PET-OMAD-S (machine-learned potential) predicts that α-Sn [No. 227] has a Hill-averaged shear modulus G$_{H}$ of 18.46 GPa, a VRH Young's modulus of 48.27 GPa, a single-crystal elastic constant C11 of 57.79 GPa, a single-crystal elastic constant C12 of 33.83 GPa, a single-crystal elastic constant C44 of 24.67 GPa and a polycrystalline Poisson's ratio ν (Hill average) of 0.308. As measured, it has a C11 of 69 GPa (inelastic neutron scattering), a C12 of 29 GPa (diamond) and a C44 of 36.2 GPa (semiconducting form). As measured, Sn (I41/amd) has a shear modulus of 20 GPa and a Young's modulus of 53.94 GPa (polycrystal, 298 K). As measured, Sn (tetragonal, I41/amd) has a Poisson's ratio of 0.33 (298 K). HSEsol gives tetragonal Tl$_{2}$SnPbI$_{6}$ [No. 83] a calculated E$_{g}$ (direct) of 1.583 eV. MACE-MPA-0 (machine-learned potential) gives orthorhombic ZrHfSi$_{2}$ [No. 26] a lowest optical-branch frequency at the BZ center (negative for an imaginary mode) of 92.78 cm^-1. PBEsol+SOC gives cubic AuAgZn$_{2}$ [No. 225] (lattice parameters set to AuCuZn$_{2}$ values) a near-Fermi-level density of states (DOS, window half-width ≈ 0.2 eV) of 0.229 states/eV per atom and an average electron speed at the Fermi level of 14.01 10⁵ m/s. DFT-LDA gives rhombohedral Sn$_{3}$CdO$_{4}$ [No. 160] (under 1 GPa pressure) an average volume per atom of 16.8 Å3/atom. MACE-MPA-0 (machine-learned potential) predicts that Ti3NiSi4 [Pm] (-4.5% biaxial strain in the (100) plane) has an average volume per atom of 13.5 Å3/atom. GGA-PBE gives SrCaHf2O6 [P4/mmm] an average volume per atom of 14.1 Å3/atom. GGA-PBE gives rhombohedral RbLuSe$_{2}$ [No. 166] (+3% strain along the [0001] axis, no transverse cell relaxation) a lowest optical-branch frequency at the BZ center (negative for an imaginary mode) of 55.56 cm^-1. r2SCAN meta-GGA predicts that monoclinic Pb$_{4}$GeSe$_{3}$Te$_{2}$ [No. 8] has a hole eff. mass (directional harmonic avg.) of 0.229 mₑ. PET-OMAD-S (machine-learned potential) predicts that orthorhombic TiMoN [No. 74] (+1% strain applied along the [010] axis) has an average volume per atom of 11.8 Å3/atom. CHGNet 0.3.0 (machine-learned potential) gives SnGe [F-43m] an average volume per atom of 30.4 Å3/atom. GGA-PBE predicts that hexagonal CoNi$_{4}$Cu$_{5}$ [No. 187] (-0.75% (0001) biaxial strain) (remark: doubtful) has a near-Fermi-level density of states (DOS, window half-width ≈ 0.2 eV) of 1.120 states/eV per atom, a strain energy E$_{s}$ of 1.584 meV atom⁻¹ and an average of the two in-plane principal stresses (tension taken as positive) of -2.888 GPa. GGA-PBE predicts that tetragonal FePtNi$_{3}$ [No. 107] (-1% (001) biaxial strain) has a perpendicular strain ε$_{⊥}$ along the (001) normal of 1.247 %. HSEsol predicts that cubic Tl$_{3}$TaSe$_{4}$ [No. 217] has a calculated E$_{gap}$ of 2.88 eV. GGA-PBE predicts that tetragonal ZrTi$_{4}$N$_{5}$ [No. 139] has an average volume per atom of 10.2 Å3/atom. GGA-PBEsol gives orthorhombic MnFeCoNi [No. 25] (+1.6% (001) biaxial strain) an average volume per atom of 10.6 Å3/atom. DFT-LDA gives monoclinic YCu$_{2}$InO$_{4}$ [No. 12] an average volume per atom of 14.1 Å3/atom. GGA-PBEsol gives hexagonal Rh$_{6}$AgNi [No. 187] a total magnetic moment per atom of 0.46 μ_B/atom. GGA-PBE predicts that YZnPb [Imma] has a formation energy of -0.25 eV/atom. DFT-LDA gives MoVS4 [P-6m2] (remark: doubtful: it includes the strain energy of another functional's geometry) a formation energy of -1.08 eV/atom. HSE06@PBE gives monoclinic RuO$_{4}$ [No. 15] (under 8 GPa pressure) a calculated E$_{g}$ (direct) of 3.419 eV. LDA+SOC predicts that cubic GeSe has a formation energy of -0.25 eV/atom. In the lab, GeSe (Pnma) shows a formation enthalpy of -50.3 kJ/mol (298.15 K, fluorine combustion calorimetry). LDA+U gives a free-standing 2D crystal of Cd$_{2}$SnBr$_{6}$ (lattice parameters set to Mg$_{2}$SnBr$_{6}$ values) an IP of 6.56 eV. r2SCAN meta-GGA gives triclinic Sr$_{2}$Fe$_{2}$Zn$_{5}$F$_{18}$ [No. 2] a maximum spin magnetic moment on a single atom of 3.700 Bohr magnetons.